Hf2InN (space group R-3m) by GGA-PBEsol (remark: without LO-TO splitting) -> maximum zone-center phonon frequency (no LO-TO splitting) 542 1/cm
trigonal WSSe (space group P-3m1, no. 164), (0001)-plane biaxial strain: -0.8% by GFN1-xTB (tight binding) -> elastic strain energy 1.618 meV/atom, avg. in-plane stress (+ = tension) -1.822 GPa
rhombohedral NiAuAl2 (space group R3m, no. 160) by r2SCAN+rVV10 -> near-Fermi-level density of states (DOS, window half-width ≈ 0.2 eV) 0.454 states/eV per atom, average band velocity magnitude at EF 5.502 10⁵ m/s
monoclinic BaAlSiN3 (space group P2_1, no. 4) by GGA-PBEsol -> direction-averaged hole mass mh (harmonic mean) 0.930 mₑ, polycrystalline shear modulus in the Voigt-Reuss-Hill approximation 103.8 GPa, VRH Young's modulus 255.9 GPa, ν (Hill average) 0.232, vL (polycrystal) 7.619 km/s
Ga2B4As3N3 (space group P3m1) by GGA-PBEsol -> E_f -0.22 eV per atom
Ti3Pd5 (space group P4/mmm) by WC -> near-Fermi-level density of states (DOS, window half-width ≈ 0.2 eV) 0.701 states/eV per atom
tetragonal TaZr3CN3 (space group P4mm, no. 99) by GGA-PBEsol -> volume 11.6 Å^3/atom
tetragonal SrCuSeF (space group P4/nmm, no. 129), uniaxial strain ∥ [110]: -1% by HISS -> volume 18.3 Å^3/atom; vs observed: unstrained SrCuSeF (P4/nmm): volume 18.25 Å³/atom (diffraction)
cubic YGaF6 (space group Fm-3m, no. 225), (001)-plane biaxial strain: -1% by PET-MAD-S 1.6+D3(BJ) (machine-learned potential) -> volume 16.3 Å^3/atom
orthorhombic MgZr3Ir2NiAl2 (space group Amm2, no. 38) by DFT-LDA -> volume 16.5 Å^3/atom
trigonal NaLiCdO2 (space group P3m1, no. 156), (11-20)-plane biaxial strain: -3% by r²SCAN (remark: without LO-TO splitting) -> maximum zone-center phonon frequency (no LO-TO splitting) 516 1/cm
monoclinic Pb6Se5 (space group C2/m, no. 12) by GGA-PBEsol -> bulk modulus B 38 GPa
hexagonal VP (space group P6_3/mmc, no. 194), starting from the wurtzite structure by r²SCAN -> near-Fermi-level density of states (DOS, window half-width ≈ 0.2 eV) 0.827 states/eV per atom, average band velocity magnitude at EF 2.250 10⁵ m/s, direction-averaged Drude plasma frequency 3.026 eV, ωp (basal plane) 2.249 eV, c-axis unscreened plasma energy 4.165 eV, ρ0λ averaged over transport directions 15.30 10⁻¹⁶ Ω m²
tetragonal Ti2VCu (space group P4_2/mmc, no. 131) by PET-MAD-S 1.6 (machine-learned potential) -> E_f 0.04 eV per atom
tetragonal Ga4AsPSb2 (space group I-4, no. 82), uniaxial strain ∥ [100]: +1.5% by HSE -> calculated smallest direct gap 1.150 eV, elastic strain energy 1.402 meV/atom, tension-positive uniaxial stress 1.212 GPa
trigonal Ca2CdZn3Te6 (space group P3m1, no. 156) by DD-r2SCANH -> calculated smallest direct gap 2.438 eV
PdInSn (space group P63mc) by AM05 -> near-Fermi-level density of states (DOS, window half-width ≈ 0.2 eV) 0.370 states/eV per atom
Rb2CdF2I2 (space group I4/mmm), -1.5% biaxial strain in the (001) plane by SOGGA -> ε(0) 7.2
orthorhombic Al3AsSb2 (space group Imm2, no. 44), at 6 gigapascals by r²SCAN -> lowest zone-center optical phonon frequency (negative if imaginary) 62.65 1/cm, mean κ_lat (T = 300 K) 39.36 W m-1 K-1, average κL at room temperature (isotopically pure) 40.19 W m-1 K-1
Hf2ZrN (space group Immm) by GGA-PBEsol -> density 11.15 g cm⁻³, ⟨dNN⟩ 2.219 Å, lattice parameter along the a axis 3.203 Å, lattice parameter b 4.576 Å, lattice parameter c 9.390 Å, ⟨dNN⟩ (Zr site, 2-fold coordination) 2.288 Å
orthorhombic Ti3As4 (space group Pnma, no. 62) by PET-OMat-S (machine-learned potential) (remark: without LO-TO splitting) -> maximum zone-center phonon frequency (no LO-TO splitting) 285 1/cm
monoclinic Ba2Mn2Ni2Sb3As (space group C2, no. 5) by HSE (remark: doubtful) -> E_f -0.68 eV per atom
orthorhombic TaNb3Ru4 (space group Imm2, no. 44) by PET-OMAD-S (machine-learned potential) -> E_f -0.22 eV per atom
rhombohedral SbSeCl (space group R3m, no. 160) by rev-vdW-DF2 -> volume 28.4 Å^3/atom